Relaxed structures from a DFT study of Cu on C's site in Si2CN4 (Aea2)

They can include metastable forms and reference structures, such as a clean host or a free molecule. Learned potentials proposed many of the starting structures, and made any amorphous part.

A periodic cell (C23CuN96Si48, charge +1), relaxed in r2SCAN with forces of up to 0.13 eV/Å left:
168
Lattice="0 -13.9259 0 0 0 -14.5487 10.9346 -6.963 -7.2743" pbc="T T T"
N 10.699 -8.58 -21.407
N 10.195 -16.943 -21.06
Si 7.635 -18.197 -19.372
Si 8.721 -9.921 -19.425
Si 10.331 -16.723 -19.349
N 8.358 -8.272 -19.349
C 8.158 -7.09 -19.222
N 7.976 -5.905 -19.067
N 10.601 -15.097 -19.011
C 10.932 -13.939 -19.038
N 10.245 -10.223 -18.667
N 8.851 -17.213 -18.636
N 7.487 -10.819 -18.638
Si 8.683 -16.81 -16.964
Si 7.668 -11.161 -16.961
Si 4.973 -9.781 -16.999
Si 10.399 -9.803 -16.994
Si 5.95 -4.165 -16.95
N 5.405 -8.168 -16.766
N 10.718 -8.156 -16.807
C 10.931 -6.969 -16.82
N 8.285 -15.184 -16.744
C 8.159 -13.985 -16.736
N 8.03 -12.786 -16.675
C 5.456 -6.964 -16.73
N 5.506 -5.764 -16.631
N 7.478 -17.777 -16.211
N 10.214 -17.137 -16.232
N 6.159 -10.767 -16.221
N 8.898 -10.186 -16.233
N 3.455 -10.096 -16.236
N 4.774 -3.123 -16.221
Si 10.369 -16.752 -14.558
Si 0.583 -10.745 -14.554
Si 8.751 -9.803 -14.557
Si 3.363 -9.656 -14.581
Si 2.289 -4.069 -14.56
Si 7.629 -18.107 -14.532
Si 4.951 -16.682 -14.546
Si 6.009 -11.085 -14.538
N 3.095 -8.015 -14.389
C 2.964 -6.822 -14.393
N 5.404 -15.085 -14.281
N 10.721 -15.117 -14.315
C 5.491 -13.884 -14.292
C 10.928 -13.928 -14.34
N 8.379 -8.176 -14.317
C 8.173 -6.99 -14.298
N 2.866 -5.626 -14.343
N 5.578 -12.684 -14.234
N 7.962 -5.805 -14.218
N 0.249 -12.348 -14.149
Cu 0.017 -0.019 -13.99
N 6.117 -17.705 -13.794
N 8.859 -17.131 -13.809
N 7.535 -10.77 -13.803
N 2.064 -10.447 -13.781
N 4.824 -10.075 -13.797
N 10.264 -10.149 -13.801
N 0.734 -3.984 -13.787
N 3.407 -3.013 -13.79
Si 8.691 -16.762 -12.14
N 2.583 -12.629 -12.055
Si 7.673 -11.124 -12.126
Si 2.206 -10.984 -12.148
Si 10.409 -9.785 -12.124
Si 4.96 -9.735 -12.116
Si 0.596 -4.194 -12.073
Si 5.963 -4.122 -12.118
Si 3.285 -2.705 -12.097
N 8.264 -15.147 -11.896
C 8.154 -13.947 -11.891
C 2.766 -13.814 -11.935
C 10.932 -6.962 -11.87
C 5.439 -6.923 -11.86
N 2.932 -15.002 -11.784
N 8.042 -12.746 -11.824
N 10.78 -8.159 -11.839
N 5.367 -8.126 -11.817
N 5.507 -5.721 -11.836
N 0.328 -5.817 -11.724
N 7.5 -17.759 -11.381
N 10.217 -17.09 -11.388
N 0.683 -10.687 -11.39
N 6.152 -10.741 -11.393
N 8.89 -10.153 -11.375
N 3.433 -10.071 -11.366
N 2.075 -3.698 -11.363
N 4.796 -3.098 -11.363
Si 7.644 -18.162 -9.715
Si 4.974 -16.724 -9.675
Si 10.311 -16.695 -9.727
Si 0.526 -11.098 -9.716
Si 5.948 -11.109 -9.731
Si 8.73 -9.866 -9.69
Si 3.253 -9.734 -9.687
Si 2.242 -4.088 -9.688
C 5.466 -13.927 -9.461
N 0.21 -12.745 -9.519
N 5.51 -12.723 -9.511
C 2.765 -6.91 -9.455
N 7.973 -5.881 -9.476
N 2.647 -5.711 -9.457
N 10.452 -15.034 -9.446
N 2.888 -8.11 -9.398
C 8.239 -7.056 -9.434
N 5.425 -15.128 -9.349
N 8.523 -8.227 -9.321
N 7.464 -10.79 -8.965
N 2.027 -10.711 -8.957
N 10.214 -10.39 -8.954
N 0.709 -3.762 -8.958
N 6.146 -17.769 -8.948
N 8.868 -17.218 -8.94
N 4.763 -10.126 -8.948
N 3.444 -3.111 -8.94
Si 8.641 -16.833 -7.278
Si 7.552 -11.243 -7.313
Si 2.173 -11.088 -7.281
Si 10.343 -10.178 -7.277
Si 4.913 -9.804 -7.266
Si 5.971 -4.209 -7.272
Si 0.554 -4.142 -7.283
Si 3.291 -2.784 -7.259
N 7.792 -12.892 -7.152
C 7.961 -14.079 -7.115
N 8.095 -15.27 -7.026
C 2.75 -13.901 -7.02
N 2.549 -12.713 -7.033
N 5.344 -8.205 -6.962
C 5.426 -7.005 -7.02
N 0.2 -5.776 -7.035
N 5.509 -5.804 -7.011
N 2.954 -15.087 -6.945
N 7.514 -17.885 -6.516
N 6.097 -10.813 -6.521
N 0.66 -10.743 -6.525
N 8.86 -10.475 -6.505
N 3.387 -10.119 -6.529
N 2.064 -3.762 -6.536
N 4.803 -3.185 -6.522
Si 3.252 -9.763 -4.852
Si 2.233 -4.125 -4.865
Si 4.962 -16.767 -4.846
Si 5.96 -11.153 -4.84
Si 0.514 -11.101 -4.848
N 5.421 -15.168 -4.565
C 5.481 -13.965 -4.586
N 0.149 -12.728 -4.561
N 2.888 -8.14 -4.552
C 2.771 -6.94 -4.615
N 2.66 -5.74 -4.614
N 5.55 -12.762 -4.542
N 6.126 -17.791 -4.089
N 2.033 -10.731 -4.1
N 4.77 -10.146 -4.115
N 0.706 -3.798 -4.116
N 3.424 -3.126 -4.107
Si 0.614 -4.199 -2.457
Si 2.195 -11.023 -2.417
Si 3.278 -2.727 -2.442
N 2.952 -15.009 -2.202
C 2.692 -13.833 -2.163
C -0.001 -6.966 -2.205
N 0.482 -5.861 -2.171
N 2.416 -12.661 -2.051
N 0.71 -10.512 -1.68
N 2.054 -3.669 -1.668

A periodic cell (C11CuN48Si24, charge -2, atomic moments summing to 0.8 μB), relaxed in r2SCAN with forces of up to 0.17 eV/Å left:
84
Lattice="10.9346 0 0 5.4673 -6.963 -7.2743 5.4673 6.963 -7.2743" pbc="T T T"
C 16.403 0 -14.337
Cu 10.931 -0.003 -13.494
N 13.871 -1.19 -11.757
C 13.765 0.014 -11.772
C 19.041 -0.014 -11.765
N 18.93 1.19 -11.761
N 19.116 -1.215 -11.673
N 13.696 1.216 -11.69
Si 7.747 -4.054 -9.767
Si 10.471 -2.821 -9.76
Si 11.4 2.818 -9.76
Si 14.121 4.057 -9.767
Si 13.165 -4.201 -9.735
Si 15.912 -2.848 -9.698
Si 16.892 2.851 -9.697
Si 8.707 4.202 -9.735
N 10.987 -1.209 -9.568
C 10.936 -0.001 -9.593
N 10.884 1.206 -9.566
N 16.228 -1.195 -9.408
C 16.4 0.002 -9.437
N 16.573 1.199 -9.4
N 11.66 -3.816 -8.97
N 17.147 -3.807 -8.955
N 14.39 -3.252 -8.974
N 8.954 -3.076 -8.987
N 12.916 3.075 -8.988
N 7.48 3.255 -8.976
N 10.211 3.813 -8.97
N 15.657 3.811 -8.957
Si 11.475 -4.156 -7.289
Si 14.214 -2.926 -7.296
Si 8.88 -2.623 -7.33
Si 12.992 2.623 -7.33
Si 7.656 2.929 -7.298
Si 10.396 4.155 -7.291
Si 6.173 -4.044 -7.227
N 8.847 -0.937 -7.242
N 13.014 0.935 -7.248
Si 15.696 4.041 -7.228
C 13.411 -0.193 -7.142
C 8.458 0.195 -7.143
N 10.983 -5.758 -7.029
N 13.768 -1.333 -6.988
N 8.106 1.337 -6.995
N 10.888 5.758 -7.039
N 15.729 -3.174 -6.568
N 6.142 3.174 -6.569
N 13.01 -3.913 -6.539
N 7.591 -3.336 -6.542
N 10.334 -3.119 -6.54
N 11.539 3.121 -6.54
N 14.282 3.328 -6.538
N 8.861 3.916 -6.54
N 6.345 -5.418 -6.269
N 15.51 5.413 -6.273
Si 7.502 -4.301 -5.064
Si 14.372 4.304 -5.064
Si 4.905 -2.818 -4.889
Si 6.032 2.817 -4.889
Si 13.107 -4.168 -4.836
Si 10.329 -2.829 -4.835
Si 11.54 2.831 -4.835
Si 8.762 4.169 -4.837
C 5.469 -0.001 -4.672
N 5.191 -1.171 -4.644
C 10.935 0.001 -4.569
N 5.746 1.17 -4.64
N 10.681 -1.18 -4.54
N 11.188 1.183 -4.535
N 8.822 -3.243 -4.151
N 13.045 3.247 -4.151
N 11.59 -3.776 -4.105
N 6.127 -3.72 -4.112
N 3.382 -3.159 -4.131
N 7.553 3.159 -4.13
N 4.81 3.717 -4.111
N 10.279 3.778 -4.106
N 8.183 -1.282 -2.209
N 2.891 -1.127 -2.207
C 8.124 -0.08 -2.239
C 2.811 0.081 -2.239
N 8.051 1.129 -2.21
N 2.744 1.283 -2.214

A periodic cell (C23CuN96Si48, charge -2, atomic moments summing to 0.8 μB), relaxed in r2SCAN:
168
Lattice="0 -13.9259 0 0 0 -14.5487 10.9346 -6.963 -7.2743" pbc="T T T"
N 10.261 -17.098 -21.103
Cu 10.429 -7.239 -21.091
Si 8.859 -9.748 -19.618
Si 7.659 -18.185 -19.376
Si 10.38 -16.772 -19.428
N 10.659 -15.132 -19.125
N 7.913 -5.866 -19.022
C 8.136 -7.063 -18.924
N 8.883 -17.181 -18.662
N 7.528 -10.683 -18.706
N 8.324 -8.238 -18.748
N 10.259 -10.282 -18.635
Si 7.7 -11.045 -17.057
Si 8.727 -16.731 -17.01
Si 10.418 -9.808 -17.019
Si 4.957 -9.739 -17.017
Si 5.991 -4.106 -16.971
N 8.361 -15.094 -16.788
C 8.206 -13.893 -16.816
N 8.046 -12.699 -16.777
N 10.847 -8.178 -16.763
N 5.303 -8.107 -16.749
C 5.461 -6.914 -16.739
N 5.61 -5.719 -16.659
N 6.184 -10.694 -16.264
N 3.443 -10.086 -16.261
N 7.505 -17.668 -16.224
N 10.236 -17.097 -16.239
N 8.921 -10.139 -16.226
N 4.78 -3.125 -16.224
Si 7.66 -18.047 -14.558
Si 10.393 -16.735 -14.566
Si 6.022 -11.057 -14.595
Si 8.76 -9.768 -14.568
Si 3.293 -9.72 -14.585
Si 2.223 -4.092 -14.554
Si 4.938 -16.691 -14.548
Si 0.567 -11.166 -14.531
C 2.85 -6.886 -14.369
N 2.762 -5.685 -14.356
N 5.353 -15.075 -14.288
N 10.767 -15.105 -14.303
C 5.49 -13.878 -14.343
N 5.635 -12.682 -14.337
N 2.967 -8.084 -14.33
N 8.387 -8.137 -14.296
C 8.207 -6.945 -14.334
N 8.024 -5.753 -14.307
N 0.275 -12.688 -14.027
N 6.15 -17.677 -13.805
N 8.886 -17.095 -13.802
N 2.085 -10.651 -13.825
N 7.533 -10.727 -13.825
N 4.811 -10.087 -13.839
N 10.264 -10.125 -13.791
N 0.714 -3.861 -13.802
N 3.422 -3.096 -13.794
Si 2.187 -11.083 -12.174
Si 7.66 -11.106 -12.154
Si 4.926 -9.754 -12.157
Si 8.727 -16.756 -12.119
Si 10.391 -9.785 -12.105
Si 0.579 -4.199 -12.117
Si 5.995 -4.124 -12.133
Si 3.279 -2.767 -12.109
N 8.321 -15.138 -11.855
C 2.762 -13.88 -11.879
C 8.155 -13.944 -11.912
N 7.979 -12.752 -11.914
N 2.621 -12.687 -11.874
N 5.286 -8.129 -11.865
C 0.055 -7.011 -11.872
C 10.916 -6.958 -11.877
C 5.441 -6.936 -11.908
N 5.589 -5.741 -11.89
N 2.936 -15.073 -11.803
N 10.725 -8.149 -11.827
N 0.41 -5.86 -11.822
N 7.521 -17.748 -11.383
N 10.245 -17.102 -11.377
N 0.701 -10.704 -11.378
N 6.151 -10.71 -11.421
N 8.889 -10.196 -11.365
N 3.417 -10.118 -11.401
N 2.088 -3.764 -11.367
N 4.805 -3.14 -11.371
Si 5.937 -11.14 -9.769
Si 7.667 -18.157 -9.711
Si 10.397 -16.773 -9.684
Si 4.969 -16.744 -9.688
N 5.364 -12.736 -9.707
Si 0.519 -11.108 -9.726
Si 8.679 -9.896 -9.666
Si 3.247 -9.779 -9.725
Si 2.23 -4.13 -9.696
C 5.378 -13.932 -9.56
C 10.933 -13.942 -9.462
N 0.133 -12.735 -9.479
N 8.218 -8.277 -9.463
C 8.112 -7.077 -9.488
C 2.744 -6.954 -9.467
N 7.974 -5.875 -9.487
C 0.017 -0.014 -9.523
N 5.369 -15.128 -9.38
N 10.66 -15.116 -9.434
N 2.856 -8.155 -9.446
N 2.635 -5.754 -9.422
N 8.891 -17.211 -8.957
N 7.461 -10.929 -8.986
N 2.035 -10.753 -8.967
N 4.766 -10.138 -8.982
N 6.163 -17.75 -8.949
N 10.197 -10.24 -8.922
N 0.716 -3.784 -8.943
N 3.449 -3.166 -8.942
N 7.186 -13.168 -7.383
Si 8.732 -16.873 -7.271
Si 7.514 -11.487 -7.321
Si 2.184 -11.1 -7.292
Si 4.933 -9.81 -7.3
Si 5.993 -4.189 -7.27
Si 0.551 -4.126 -7.272
Si 3.293 -2.809 -7.27
C 7.756 -14.217 -7.194
Si 10.136 -10.202 -7.18
C 5.41 -6.986 -7.051
N 8.285 -15.275 -6.967
N 2.919 -15.108 -7.006
C 2.734 -13.918 -7.04
N 2.542 -12.728 -7.012
N 5.298 -8.184 -7.015
C 0.003 -6.948 -7.041
N 0.174 -5.755 -6.988
N 5.492 -5.783 -7.03
N 6.114 -10.79 -6.555
N 3.4 -10.13 -6.557
N 7.524 -17.865 -6.522
N 0.674 -10.737 -6.535
N 2.066 -3.769 -6.518
N 4.81 -3.164 -6.526
N 8.891 -11.146 -6.445
N 9.604 -8.821 -6.394
Si 4.961 -16.711 -4.852
Si 0.534 -11.097 -4.854
Si 6.03 -11.063 -4.861
Si 3.266 -9.763 -4.881
Si 2.217 -4.113 -4.838
N 5.326 -15.084 -4.602
C 5.47 -13.883 -4.603
N 0.169 -12.73 -4.6
N 2.865 -8.132 -4.638
C 2.736 -6.934 -4.63
N 2.602 -5.737 -4.565
N 5.608 -12.689 -4.54
N 6.151 -17.698 -4.098
N 2.05 -10.724 -4.123
N 4.784 -10.093 -4.14
N 0.696 -3.769 -4.09
N 3.433 -3.132 -4.107
Si 2.214 -11.061 -2.436
Si 0.539 -4.146 -2.41
Si 3.265 -2.768 -2.43
N 2.903 -15.071 -2.166
C 2.759 -13.874 -2.202
N 2.635 -12.678 -2.194
N 0.273 -5.803 -2.17
N 0.716 -10.717 -1.682
N 2.049 -3.732 -1.683

A periodic cell (C23CuN96Si48, atomic moments summing to 2.2 μB), relaxed in r2SCAN:
168
Lattice="0 -13.9259 0 0 0 -14.5487 10.9346 -6.963 -7.2743" pbc="T T T"
N 10.764 -19.402 -21.17
N 10.241 -16.882 -21.1
Cu 10.437 -7.102 -20.717
Si 8.828 -9.78 -19.472
N 8.806 -8.029 -19.466
Si 7.615 -18.103 -19.387
Si 10.352 -16.719 -19.392
C 8.264 -6.946 -19.252
N 10.562 -15.102 -18.977
C 10.914 -13.953 -18.969
N 7.807 -5.855 -19.047
N 7.518 -10.563 -18.666
N 10.292 -10.217 -18.68
N 8.867 -17.194 -18.645
Si 8.705 -16.741 -16.985
Si 7.695 -11.055 -17.016
Si 4.936 -9.766 -16.985
Si 10.443 -9.795 -17.011
Si 5.972 -4.12 -16.971
N 8.073 -12.701 -16.869
N 8.307 -15.104 -16.776
C 8.194 -13.903 -16.844
N 10.802 -8.153 -16.819
N 5.312 -8.14 -16.712
C 5.446 -6.941 -16.745
N 5.588 -5.745 -16.721
N 7.49 -17.698 -16.223
N 10.221 -17.091 -16.229
N 6.177 -10.727 -16.25
N 3.425 -10.142 -16.239
N 8.926 -10.128 -16.244
N 4.766 -3.149 -16.222
Si 7.656 -18.061 -14.551
Si 10.388 -16.734 -14.553
Si 6.024 -11.101 -14.574
Si 3.272 -9.802 -14.561
Si 8.762 -9.771 -14.567
Si 2.276 -4.237 -14.569
Si 4.922 -16.731 -14.544
Si 0.483 -11.023 -14.509
C 2.889 -6.99 -14.357
N 2.926 -5.786 -14.395
N 5.314 -15.113 -14.266
N 10.765 -15.108 -14.297
C 5.488 -13.922 -14.322
N 5.67 -12.73 -14.319
N 2.875 -8.191 -14.261
N 8.387 -8.145 -14.31
C 8.213 -6.952 -14.331
N 8.042 -5.76 -14.297
N 0.124 -1.608 -14.087
N 6.139 -17.714 -13.805
N 8.874 -17.09 -13.802
N 2.045 -10.747 -13.817
N 7.537 -10.738 -13.822
N 4.793 -10.151 -13.822
N 10.272 -10.132 -13.814
N 0.713 -4.172 -13.822
N 3.397 -3.156 -13.806
Si 8.726 -16.748 -12.121
Si 2.172 -11.102 -12.143
Si 7.682 -11.1 -12.142
Si 4.929 -9.79 -12.145
Si 10.423 -9.788 -12.134
Si 0.595 -4.258 -12.103
Si 5.997 -4.152 -12.13
Si 3.276 -2.798 -12.129
C 2.721 -13.916 -11.874
C 8.207 -13.924 -11.893
N 2.498 -12.732 -11.852
N 8.045 -12.729 -11.876
N 5.272 -8.159 -11.882
N 10.807 -8.17 -11.857
C 5.459 -6.968 -11.9
N 5.639 -5.778 -11.857
N 2.943 -15.099 -11.826
N 8.371 -15.118 -11.85
N 0.32 -5.839 -11.596
N 7.511 -17.722 -11.38
N 10.238 -17.13 -11.378
N 0.681 -10.676 -11.382
N 6.163 -10.738 -11.4
N 3.418 -10.162 -11.392
N 8.903 -10.139 -11.389
N 2.082 -3.781 -11.378
N 4.792 -3.175 -11.385
Si 7.667 -18.11 -9.708
Si 10.392 -16.797 -9.697
Si 4.96 -16.739 -9.711
Si 0.511 -11.08 -9.719
Si 5.992 -11.099 -9.727
Si 3.253 -9.779 -9.724
Si 8.765 -9.82 -9.7
Si 2.242 -4.137 -9.701
C 0.004 -13.916 -9.543
C 5.479 -13.921 -9.49
N 0.129 -12.717 -9.499
N 5.609 -12.723 -9.47
N 2.884 -8.151 -9.464
C 2.761 -6.951 -9.474
C 8.25 -7.001 -9.457
N 8.029 -5.816 -9.473
N 10.767 -15.181 -9.419
N 5.351 -15.118 -9.45
N 8.471 -8.186 -9.383
N 2.645 -5.752 -9.418
N 6.159 -17.726 -8.952
N 2.027 -10.734 -8.964
N 7.504 -10.749 -8.975
N 10.259 -10.299 -8.978
N 4.768 -10.138 -8.971
N 0.722 -3.776 -8.96
N 3.445 -3.152 -8.959
N 8.881 -17.152 -8.947
Si 8.688 -16.746 -7.285
Si 2.188 -11.091 -7.288
Si 7.641 -11.143 -7.31
Si 10.477 -10.082 -7.295
Si 4.92 -9.77 -7.297
Si 0.557 -4.136 -7.287
Si 5.99 -4.145 -7.274
Si 3.285 -2.793 -7.287
N 8.095 -15.181 -7.071
C 8.036 -13.979 -7.099
C 2.729 -13.908 -7.054
N 7.947 -12.779 -7.07
C 0.006 -6.953 -7.052
N 2.894 -15.1 -7.02
N 2.561 -12.715 -7.027
N 5.29 -8.146 -7.023
C 5.42 -6.949 -7.048
N 0.181 -5.76 -7.022
N 5.548 -5.751 -7.007
N 8.927 -10.285 -6.554
N 7.527 -17.791 -6.522
N 0.675 -10.739 -6.533
N 6.153 -10.717 -6.548
N 3.41 -10.13 -6.538
N 2.074 -3.774 -6.546
N 4.802 -3.131 -6.529
Si 4.931 -16.681 -4.852
Si 0.531 -11.113 -4.858
Si 6.021 -11.036 -4.865
Si 3.253 -9.772 -4.859
Si 2.236 -4.13 -4.873
N 5.295 -15.05 -4.587
C 0.027 -13.938 -4.62
C 5.518 -13.864 -4.606
N 0.187 -12.744 -4.601
N 5.749 -12.679 -4.567
N 2.884 -8.144 -4.6
C 2.761 -6.945 -4.63
N 2.644 -5.745 -4.599
N 6.127 -17.666 -4.095
N 2.039 -10.739 -4.101
N 4.774 -10.118 -4.114
N 0.709 -3.809 -4.136
N 3.416 -3.128 -4.11
Si 0.578 -4.221 -2.476
Si 2.197 -11.114 -2.422
Si 3.247 -2.808 -2.424
C 2.714 -13.931 -2.18
N 2.609 -12.731 -2.179
C 0.046 -7.036 -2.226
N 0.268 -5.854 -2.246
N 2.827 -15.13 -2.124
N 0.681 -10.78 -1.665
N 2.062 -3.825 -1.687

A periodic cell (C23CuN96Si48, atomic moments summing to 2.2 μB), relaxed in r2SCAN:
168
Lattice="0 -13.9259 0 0 0 -14.5487 10.9346 -6.963 -7.2743" pbc="T T T"
N 10.215 -16.773 -21.04
Si 7.674 -18.067 -19.394
Si 8.758 -9.758 -19.415
Si 10.361 -16.644 -19.338
C 8.228 -6.946 -19.158
N 8.371 -8.143 -19.134
N 8.08 -5.752 -19.108
C 10.926 -13.895 -18.951
N 10.746 -15.082 -18.837
N 7.53 -10.739 -18.671
N 10.274 -10.114 -18.666
N 8.85 -17.067 -18.628
Si 7.685 -11.112 -16.995
Si 4.923 -9.831 -16.985
Si 10.416 -9.78 -16.981
Si 5.991 -4.184 -16.978
Si 8.697 -16.749 -16.947
C 8.172 -13.942 -16.715
N 8.047 -12.743 -16.742
N 5.198 -8.187 -16.706
N 10.777 -8.158 -16.689
C 5.411 -6.999 -16.742
C 10.93 -6.963 -16.742
N 5.612 -5.811 -16.719
N 8.289 -15.14 -16.625
N 7.501 -17.759 -16.222
N 10.224 -17.11 -16.222
N 6.175 -10.747 -16.236
N 3.44 -10.292 -16.223
N 8.902 -10.156 -16.235
N 4.79 -3.187 -16.227
Si 6 -11.11 -14.559
Si 3.258 -9.796 -14.575
Si 8.743 -9.803 -14.558
Si 2.243 -4.14 -14.56
Si 7.656 -18.102 -14.545
Si 10.388 -16.758 -14.549
Si 4.944 -16.749 -14.547
Si 0.424 -10.849 -14.546
N 0.337 -1.432 -14.549
N 2.905 -8.151 -14.438
C 2.822 -6.948 -14.444
N 2.756 -5.744 -14.41
N 5.329 -15.126 -14.297
N 10.758 -15.133 -14.277
C 5.476 -13.931 -14.33
C 10.93 -13.941 -14.32
N 5.617 -12.734 -14.309
N 8.371 -8.18 -14.289
C 8.195 -6.988 -14.304
N 8.018 -5.797 -14.255
N 6.146 -17.728 -13.796
N 8.874 -17.128 -13.81
N 7.514 -10.76 -13.807
N 1.987 -10.664 -13.801
N 4.766 -10.154 -13.808
N 10.258 -10.161 -13.809
N 0.7 -3.951 -13.796
N 3.424 -3.145 -13.792
Si 8.703 -16.748 -12.145
Si 2.15 -11.08 -12.146
Si 7.668 -11.106 -12.127
Si 4.916 -9.79 -12.131
Si 10.419 -9.803 -12.135
Si 0.554 -4.158 -12.102
Si 5.99 -4.151 -12.117
Si 3.276 -2.791 -12.117
N 2.496 -12.722 -11.956
N 8.289 -15.125 -11.931
C 2.702 -13.909 -11.918
C 8.172 -13.926 -11.908
N 5.274 -8.16 -11.871
N 10.833 -8.183 -11.859
C 5.434 -6.964 -11.889
C 10.906 -6.979 -11.896
N 5.589 -5.77 -11.85
N 2.906 -15.094 -11.828
N 8.052 -12.727 -11.83
N 0.172 -5.745 -11.699
N 7.508 -17.723 -11.374
N 10.229 -17.078 -11.394
N 0.64 -10.726 -11.388
N 6.147 -10.745 -11.384
N 3.4 -10.157 -11.38
N 8.891 -10.129 -11.393
N 2.068 -3.771 -11.374
N 4.791 -3.158 -11.373
Si 7.665 -18.082 -9.694
Si 4.945 -16.734 -9.695
Si 10.327 -16.649 -9.732
Si 0.506 -11.101 -9.712
Si 5.992 -11.091 -9.703
Si 3.245 -9.787 -9.707
Si 8.758 -9.785 -9.709
Si 2.221 -4.14 -9.702
N 10.464 -14.983 -9.526
C 5.484 -13.916 -9.454
C 10.931 -13.875 -9.497
N 0.15 -12.731 -9.455
C 2.74 -6.961 -9.469
C 8.262 -6.965 -9.458
N 7.982 -5.796 -9.472
N 5.312 -15.109 -9.423
N 5.659 -12.723 -9.422
N 2.878 -8.159 -9.447
N 8.544 -8.139 -9.402
N 2.606 -5.764 -9.431
N 2.022 -10.747 -8.956
N 7.494 -10.687 -8.96
N 10.228 -10.285 -8.966
N 4.757 -10.146 -8.951
N 0.7 -3.789 -8.962
N 3.427 -3.164 -8.952
N 6.149 -17.717 -8.947
N 8.858 -17.09 -8.943
N 10.581 -19.306 -7.405
Si 8.669 -16.661 -7.276
Si 2.18 -11.12 -7.283
Si 7.685 -11.054 -7.29
Si 10.469 -9.887 -7.301
Si 4.914 -9.785 -7.274
Si 0.542 -4.16 -7.291
Si 6.011 -4.153 -7.273
Si 3.272 -2.827 -7.276
N 8.091 -15.078 -7.113
C 8.102 -13.873 -7.099
N 2.892 -15.133 -6.985
C 2.718 -13.941 -7.038
N 2.542 -12.749 -7.027
N 8.107 -12.668 -7.029
N 5.249 -8.154 -7.008
C 5.455 -6.966 -7.031
N 0.167 -5.785 -7.029
N 5.655 -5.779 -6.992
N 7.519 -17.7 -6.516
N 0.673 -10.76 -6.519
N 6.164 -10.725 -6.536
N 3.405 -10.172 -6.518
N 8.921 -10.096 -6.546
N 2.058 -3.809 -6.541
N 4.785 -3.189 -6.533
Si 4.952 -16.76 -4.862
Si 6.014 -11.112 -4.867
Si 2.224 -4.182 -4.872
Si 0.494 -11.127 -4.848
Si 3.24 -9.835 -4.837
N 5.345 -15.138 -4.599
C 5.495 -13.942 -4.637
N 0.048 -12.738 -4.593
N 5.643 -12.744 -4.613
C 2.717 -7.017 -4.615
N 2.618 -5.814 -4.638
N 2.81 -8.22 -4.534
N 6.147 -17.741 -4.102
N 2.037 -10.853 -4.091
N 4.773 -10.171 -4.113
N 0.706 -3.82 -4.124
N 3.432 -3.198 -4.117
Si 3.304 -2.795 -2.454
Si 2.109 -11.115 -2.39
Si 0.589 -4.153 -2.444
N 3.08 -15.015 -2.335
C 2.616 -13.922 -2.184
N 0.462 -5.804 -2.142
N 2.078 -12.83 -1.948
N 0.696 -10.471 -1.672
N 2.057 -3.666 -1.669
Cu 0.661 -13.744 -0.53

A periodic cell (C11CuN48Si24, atomic moments summing to 2.2 μB), relaxed in r2SCAN with forces of up to 0.24 eV/Å left:
84
Lattice="10.9346 0 0 5.4673 -6.963 -7.2743 5.4673 6.963 -7.2743" pbc="T T T"
C 16.377 -0.004 -14.312
Cu 10.849 -0.078 -13.608
N 19.54 -1.152 -12.021
C 13.648 -0.009 -11.907
C 19.179 0 -11.931
N 13.476 1.185 -11.934
N 13.802 -1.203 -11.821
N 18.866 1.156 -11.807
Si 13.154 -4.198 -9.699
Si 7.664 -4.106 -9.71
Si 10.434 -2.852 -9.727
Si 15.835 -2.811 -9.724
Si 11.424 2.807 -9.724
Si 16.955 2.784 -9.739
Si 14.192 4.09 -9.703
Si 8.706 4.165 -9.71
N 10.822 -1.223 -9.499
C 10.934 -0.023 -9.514
C 16.409 -0.017 -9.495
N 16.734 1.139 -9.484
N 11.045 1.177 -9.481
N 16.088 -1.175 -9.446
N 11.635 -3.824 -8.956
N 17.1 -3.691 -8.955
N 8.914 -3.176 -8.969
N 14.354 -3.216 -8.95
N 12.942 3.149 -8.975
N 7.493 3.209 -8.952
N 15.676 3.619 -8.971
N 10.218 3.784 -8.961
Si 11.472 -4.165 -7.277
Si 5.963 -3.927 -7.268
Si 8.767 -2.808 -7.294
Si 14.15 -2.788 -7.296
Si 7.7 2.765 -7.298
Si 13.101 2.795 -7.297
Si 15.918 3.884 -7.294
Si 10.377 4.143 -7.285
N 8.324 1.205 -7.168
N 13.539 -1.227 -7.129
C 8.334 0.002 -7.119
C 13.519 -0.023 -7.097
N 11.045 -5.77 -6.988
N 8.367 -1.198 -7.017
N 13.472 1.177 -7.009
N 5.766 5.348 -7.03
N 10.772 5.762 -7.021
N 5.294 -5.408 -6.807
N 7.514 -3.727 -6.55
N 14.366 3.698 -6.554
N 13.004 -3.839 -6.537
N 10.271 -3.167 -6.536
N 15.704 -2.894 -6.538
N 6.145 2.826 -6.53
N 11.6 3.176 -6.537
N 8.854 3.801 -6.534
Si 13.119 -4.167 -4.859
Si 7.645 -4.139 -4.886
Si 10.384 -2.806 -4.857
Si 11.473 2.836 -4.856
Si 8.716 4.139 -4.858
Si 14.252 4.126 -4.897
Si 4.904 -2.784 -4.825
Si 6.027 2.711 -4.821
N 10.725 -1.172 -4.585
C 10.941 0.015 -4.604
N 11.159 1.201 -4.563
N 5.275 -1.216 -4.364
C 5.471 -0.032 -4.386
N 5.667 1.152 -4.31
N 6.126 -3.799 -4.131
N 11.609 -3.775 -4.125
N 3.397 -3.203 -4.108
N 8.868 -3.193 -4.115
N 7.535 3.136 -4.104
N 12.984 3.251 -4.112
N 4.813 3.736 -4.129
N 10.24 3.79 -4.121
N 2.896 -1.162 -2.22
C 2.695 0.026 -2.219
C 8.246 -0.048 -2.165
N 2.497 1.216 -2.172
N 8.423 -1.24 -2.124
N 8.071 1.145 -2.149
